First-principles data

formula & space group & system & functional & remark & result & measured \\
\hline
NiBi2 & No. 157 & - & GGA-PBEsol & - & crystal density 11.31 g/cm3; average nearest-neighbor distance 2.640 Å; cell parameter a 6.257 Å; c 6.194 Å; average Ni-site bond length (8 nearest neighbors) 2.691 Å & - \\
tetragonal PbVO3 & - & (001)-plane biaxial strain: +0.75% & GGA-PBE & - & net magnetization 0.0 Bohr magnetons per atom & - \\
Mg2PbP2 & No. 115 & - & GGA-PBE & - & formation energy from the elements -0.3 eV per atom & - \\
KCo2Mg9 & No. 191 & - & DFT-LDA & - & formation energy from the elements 0.2 eV per atom & - \\
Ga3Al2P2Sb3 & R3m & - & PET-OMAD-S (machine-learned potential) & without LO-TO splitting & highest Γ-point phonon frequency 413 cm^-1 & - \\
WMoN3F3 & No. 8 & (100)-plane biaxial strain: +1.2% & GGA-PBEsol & - & distance from nitrogen to the furthest atom in its first coordination sphere 1.852 Å; perpendicular strain ε⊥ along the (100) normal -0.218 % & - \\
NaSbTe2 & No. 166 & - & PBE+D3(BJ) & - & formation energy from the elements -0.4 eV per atom & - \\
MoWS4 & No. 187 & (0001)-plane biaxial strain: -1% & PBE+D3(BJ) & - & frequency of the lowest Γ-point optical mode (negative values denote imaginary frequencies) 34.57 cm^-1 & - \\
RbAgCuBr4 & No. 131 & - & GGA-PBEsol & - & cell parameter a 7.127 Å; c 9.449 Å; crystal density 3.990 g/cm3; average nearest-neighbor distance 2.596 Å; minimum distance from Br to its nearest neighbors 2.420 Å; distance from bromine to the furthest atom in its first coordination sphere 2.619 Å & - \\
Al3NP2 & No. 156 & - & GGA-PBE & - & compression modulus 97 GPa & - \\
cubic lead hafnate & - & - & revTPSS & - & calculated smallest valence-to-conduction band gap at the same k-point 2.433 eV & PbHfO3 (perovskite, Pbam): band gap = 3.4 eV (optical measurement) \\
wurtzite indium nitride & No. 186 & (0001)-plane biaxial strain: +1.6% & DFT-LDA & - & perpendicular strain ε⊥ along the (0001) normal -1.332 % & - \\